DFT results

## Al₃As₇Ga₄ (P1), Si incorporated on the As sublattice (site 6 of 7), sublattice concentration 1/14
LDA results
remark: doubtful
substitution energy: 1.8 eV

## Al₂AsGa₃Sb₄ (100) surface (Imm2), 6.4 Å thin film
r2SCAN results
electron affinity: 4.7 eV

## trigonal lithium niobate (11-20) surface, 5.1 Å thin film
r2SCAN results
electron affinity: 2.6 eV
measured: LiNbO3 (R3c): electron affinity = 1.5 eV

## antifluorite sodium selenide (110) surface (Fm-3m), 9.7 Å thin film
PBE results
computed band gap: 2.0 eV

## Ba₂MgReO₆ (barium magnesium rhenium oxide) (Fm-3m)
PBE results
lattice constant a: 8.150 Å
measured: a = 8.08 Å (295 K)

## tetragonal SrTiO3 (I4/mcm), neutral Ti-on-Sr antisite, 40-atom cell
PBEsol results
mean outward shift of the defect site's first shell of neighbours: -0.086 Å
largest shift of a host atom: 0.564 Å

## Cu2InGaO4 (P-3m1), (11-20) surface, 8.0 Å film
PBE results
ionization energy: 4.7 eV

## Co₂Ir (Immm), neutral vacant Co site, +4.5% biaxial strain in the (010) plane, 24-atom supercell
PBE results
density of states within about 0.4 eV of the Fermi level: 1.591 states/eV per atom
spin polarisation near the Fermi level: -2.21 %
net spin moment of the cell: 1.98 μB
largest spin moment on one atom: 1.563 μB

## FeSbO4 (I41md), (110) surface, 7.1 Å film
PBE results
ionization energy: 6.2 eV

## MoPt2-type Pt₂V
PBEsol results
density of states within about 0.2 eV of the Fermi level: 0.714 states/eV per atom
mean Fermi velocity: 4.488 10⁵ m/s

## AgZn₃ (11-20) surface (P-6m2), 7.2 Å thin film
PBE results
surface energy: 0.8 J/m2

## BiSeI (bismuth selenoiodide) (Pnma), (010) surface, 8.4 Å thin film
LDA results
remark: doubtful: it includes the strain energy of another functional's geometry
surface energy: 0.3 J/m2